We ran HSE on intermetallic V₂PdCu [P4/mmm] and found that its volume per atom is 13.1 Å^3/atom.
We ran MACE-MPA-0 (machine-learned potential) on intermetallic CuAg [Pmma] and found that its volume per atom is 15.1 Å^3/atom.
We ran GGA-PBEsol on VSr₂GeO₆ [Fm3̄m] and found that its volume per atom is 11.2 Å^3/atom.
We ran HSE on SnCs₂Cl₅Br [I4mm] and found that its volume per atom is 34.4 Å^3/atom.
We ran GGA-PBEsol on the tantalum niobium carbide Ta₄NbC₄ [I4/m] and found that its volume per atom is 12.0 Å^3/atom.
We ran BLYP on hcp Cu and found that its volume per atom is 12.5 Å^3/atom. When Cu (Fm-3m) is measured, the volume is 11.79 Å³/atom (293 K, diffraction).
When intermetallic TiNb₂Ru₄Al [R3̄m] is calculated with HSE, the volume per atom is 14.6 Å^3/atom.
We ran SCAN+rVV10 on intermetallic InNbPt₂ [P4/mmm] and found that its volume per atom is 16.4 Å^3/atom.
We ran DFT-LDA on the rhodium nickel phosphide RhNiP [P4/nmm] and found that its volume per atom is 11.5 Å^3/atom.
We ran LAK on the cadmium platinum gallium germanide Cd₃PtGa₃Ge₂ [P6̄2m] (at 6 GPa) and found that its volume per atom is 18.7 Å^3/atom.
When Ag4SeF2 [P2/m] is calculated with vdW-DF-cx, the volume per atom is 17.8 Å^3/atom.
We ran GGA-PBEsol on YSc2Hf3N6 [C2/m] (+3% biaxial strain in the (010) plane) and found that its volume per atom is 12.2 Å^3/atom.
When the tantalum tin arsenide Ta₆Sn₂As [P6̄2m] is calculated with PET-MAD-S 1.6 (machine-learned potential), the volume per atom is 18.3 Å^3/atom.
We ran GGA-PBEsol on NbHfCS [P3̄m1] and found that its volume per atom is 13.9 Å^3/atom.
When intermetallic ScRhIn₅ [P4/mmm] ([100] axis strained uniaxially by +0.5%) is calculated with r²SCAN, the volume per atom is 21.9 Å^3/atom.
We ran rev-vdW-DF2 on the tantalum sulfide TaS₂ [R3̄m] (at 6 GPa) and found that its volume per atom is 17.8 Å^3/atom. Measurements on TaS2 (Fmm2) at ambient pressure find a volume of 35.06 Å³/atom (diffraction).
We ran GGA-PBEsol on intermetallic Ti₃Fe₄Ga [P4/mmm] ((001) biaxial strain, ε = +3%) and found that its volume per atom is 12.7 Å^3/atom.
We ran GGA-PBEsol on the ruthenium cobalt nickel silicide RuCoNi₂Si₈ [R3̄m] (at 9 GPa) and found that its volume per atom is 12.7 Å^3/atom.
We ran SOGGA11 on intermetallic LuSc₃Ru₆Ni₂ [R3m] and found that its volume per atom is 16.2 Å^3/atom.
When FeBi2PbO6 [R3] (R3 order with 100% unlike pairs) is calculated with GGA-PBEsol, the volume per atom is 14.3 Å^3/atom.
We ran PET-OMat-S (machine-learned potential) on YAgAl [C2/m] and found that its volume per atom is 21.8 Å^3/atom.
When GaSF [P3m1] (at 2 GPa) is calculated with vdW-DF2, the volume per atom is 19.9 Å^3/atom.
When the barium titanium ruthenium oxide Ba₂TiRuO₆ [P4/mmm] is calculated with GGA-PBEsol, the volume per atom is 12.5 Å^3/atom.
When intermetallic Pt₂AgCu₃ [P4/mmm] is calculated with vdW-DF3-opt1, the volume per atom is 13.6 Å^3/atom.